crystal; method; mean atomic volume [Å^3/atom]; measured
delta′-Ti2N; PBEsol; 12.3; volume 12.58 Å³/atom (diffraction)